Simulation summary

When B$_{6}$GaMn$_{22}$(101) surface (Imm2) is calculated with r2SCAN, the surface energy is 2.1 J/m².
When HfSe$_{4}$Zr$_{2}$ (Pnnm) is calculated with r²SCAN+rVV10, the net magnetic moment is 0.0 μB per atom.
When La13Ti10OsO42 (R3) is calculated with r²SCAN+U, the net magnetic moment is 0.0 μB per atom.
We ran r²SCAN+U on YBO$_{3}$ (yttrium borate) (R$\bar{3}$c) and found that its volume is 12 Å³ per atom. When YBO3 (Cmcm) is measured, the volume is 10.89 Å³/atom (diffraction).